DFT results

Compound, Symmetry, Case, experiment, Method, Volume [Å³/atom]
orthorhombic LaO3Sc, -, +1.2% biaxial strain in the (001) plane, unstrained LaO3Sc (Pnma): volume = 13.31 Å³/atom (diffraction), MACE-MPA-0 (machine-learned potential), 14
B6Co12Y, R-3m, -, -, PBE, 10
PbOSe, P213, -, -, PBEsol, 19
ordered Ge0.8Si0.2, Imma, -, -, GFN1-xTB (tight binding), 24